Calculated properties

| Compound | Symmetry | Case | Theory | Remark | Result | experiment |
|---|---|---|---|---|---|---|
| Cu2O | Pn-3m | - | revTPSS | - | mean atomic volume 13.0 Å³/atom | volume = 12.96 Å³/atom (diffraction) |
| low quartz (SiO₂) | - | - | r²SCAN | - | ΔHf -3.02 eV per atom | formation enthalpy = -910.94 kJ/mol, or -3.1471 eV/atom (alpha, 298 K) |
| cristobalite-type BPO4 | I-4 | - | LDA | doubtful | harmonic mean of the directional hole effective masses 3.488 mₑ | - |
| trigonal Nb₂Se₃Te | #156 | - | PBE+D3(BJ) | - | electronic DOS in a window of about ±0.2 eV centered on the Fermi energy 0.978 states/eV per atom | - |
| tetragonal PbGe₃ | #115 | - | SevenNet-l3i5 (machine-learned potential) | - | ΔHf 0.15 eV per atom | - |
| tetragonal Pb₄SnSe₅ | #139 | (001) in-plane biaxial strain of +3% | HSE | - | calculated E_gap 0.50 eV | - |
| Si2N2O | Cmc21 | +1% uniaxial strain along [100] | GW (G0W0@PBE) | - | calculated E_gap 6.89 eV | - |
| trigonal Re₂Cr | #164 | - | GGA-PBE | - | electronic DOS in a window of about ±0.2 eV centered on the Fermi energy 1.110 states/eV per atom | - |